PBEsol gives YHfPt4Si2 [P-6m2] (on the lattice of YHfPt4Ga2) a phonon-limited resistivity at 300 K of 14 μΩ cm.
LDA predicts that CFeMgNi2 [P4/mmm, no. 123] has a net moment of 0.0 μB/atom.
PBEsol gives Bi4Ga4HgTe [R3m, no. 160] a lowest optical phonon at the zone centre (negative if imaginary) of 19.14 cm⁻¹.
r²SCAN gives InNi2Pd [P4/mmm, no. 123] a density of states within about 0.2 eV of the Fermi level of 0.720 states/eV per atom, a mean Fermi velocity of 3.082 10⁵ m/s, a spin polarisation near the Fermi level of -66.93 % and a largest spin moment on one atom of 0.445 μB.
r2SCAN+rVV10 gives Sb2SnTe4 [R-3m, no. 166] (biaxially strained by -1.2% in the (0001) plane) a lattice constant a of 4.281 Å, a lattice constant c of 42.69 Å, a density of 6.417 g/cm³, a mean distance to the nearest neighbour of 3.042 Å, a shortest distance from Sn to its first shell of neighbours of 3.116 Å and a longest distance from Sn to its first shell of neighbours of 3.116 Å. As measured, unstrained Sb2SnTe4 (R-3m) has a = 4.296, c = 41.542 Å (powder X-ray diffraction at room temperature). As measured, unstrained Sb2SnTe4 (trigonal, R-3m) has a density of 6.493 g/cm³ (calculated from lattice parameters).
HSE06 gives Ca2MnSeO6 [I4/m] (remark: not the ground state) a net moment of 0.3 μB/atom.
rev-vdW-DF2 predicts that ClPS [P3m1, no. 156] has a hole mass (harmonic mean over directions) of 0.795 m_e, a shear modulus (Hill average) of 13.86 GPa, a Young's modulus (Hill average) of 36.64 GPa, an elastic constant C11 of 87.17 GPa and an elastic constant C12 of 53.39 GPa.
MACE-MPA-0 (machine-learned potential) predicts that Ta3NbAl4 [Pm] has a volume of 16 Å³/atom.
PBEsol predicts that MgN2Sc4Ti2Zn [I4/mmm, no. 139] has a volume of 16 Å³/atom.
HSE06+BSE gives InSbS4 [I-4] a binding energy of the lowest direct exciton of 0.461 eV and an energy of the lowest bright exciton of 2.493 eV.
PBEsol predicts that Y4Ga2O [I4/mmm] has a shear modulus (Hill average) of 45.94 GPa, a Young's modulus (Hill average) of 115.3 GPa, an elastic constant C11 of 171.8 GPa, an elastic constant C12 of 41.84 GPa, an elastic constant C13 of 40.14 GPa and an elastic constant C33 of 125.5 GPa.
LDA gives AlGaLa2 [Amm2, no. 38] a density of states within about 0.2 eV of the Fermi level of 1.079 states/eV per atom and a mean Fermi velocity of 2.219 10⁵ m/s.
PBEsol gives CoGeSn [F-43m, no. 216] a Poisson's ratio (Hill average) of 0.366, a longitudinal speed of sound in a polycrystal of 4.524 km/s, a transverse speed of sound in a polycrystal of 2.077 km/s and an elastic Debye temperature of 271.7 K.
PET-OMat-S (machine-learned potential) predicts that GdNiO3 [R-3c, no. 167] (remark: without LO-TO splitting) has a top optical phonon of 586 cm-1.
MACE-MPA-0 (machine-learned potential) predicts that HgGaAsTe [Cm] has a volume of 30 Å³/atom.
PET-OMAD-S+D3(BJ) (machine-learned potential) predicts that Br3ClLu2S4Sc2 [Fmm2, no. 42] has a volume of 24 Å³/atom.
evGW0@r2SCAN predicts that AgAlHg2S2Se2 [Cm, no. 8] has a calculated band gap of 1.0 eV.
PBEsol predicts that Au2HgS3SeSi [Cm, no. 8] (remark: doubtful: it relaxed to a cell whose proportions differ from the given one's by over 8%) has a volume of 22 Å³/atom.
PBEsol+D3(BJ) gives H5IrSr2 [I4mm, no. 107] a bulk modulus of 51 GPa.
HSE06 gives Hf3NSc [Cmcm, no. 63] a calculated band gap of 0.0 eV.
PBEsol predicts that Mo3N4Ta [P-3m1, no. 164] has a bulk modulus of 374 GPa.
DD-r2SCANH gives wurtzite MgTe a calculated band gap of 4.0 eV. Experimentally, it has a band gap of 3.49 eV (β, wurtzite, direct).
evGW@r2SCAN gives AgF6Na [R-3, no. 148] (uniaxially strained by +2% along [1-100], zero transverse strain) a calculated smallest direct gap of 6.861 eV.
PBEsol gives Br2Cl4KNaTe [C2, no. 5] a mean electronic relative permittivity of 3.205 and a long-wavelength refractive index (mean over directions) of 1.790.
r²SCAN predicts that Ca3Y [Pm-3m, no. 221] has a calculated band gap of 0.0 eV.
PBEsol predicts that half-Heusler GeHfPt has a volume of 19 Å³/atom.
HSE06 predicts that AuCdCuGeS3Te [P1, no. 1] (remark: without LO-TO splitting) has a top optical phonon of 366 cm-1.
WC gives F3K [R-3m, no. 166] a volume of 15 Å³/atom.
HSEsol predicts that InNiSn [F-43m, no. 216] (remark: without LO-TO splitting) has a top optical phonon of 188 cm-1.
SCAN+rVV10 predicts that F6Li2Ti [P-31m, no. 162] (+3.38% [0001]/[1-100] shear strain) has a calculated band gap of 5.2 eV.
HISS predicts that AlAsB5P5 [Pm, no. 6] (+1% [010] uniaxial strain) has a calculated band gap of 1.0 eV.
PBEsol gives In2Lu3YZn2 [P-4m2, no. 115] a volume of 23 Å³/atom.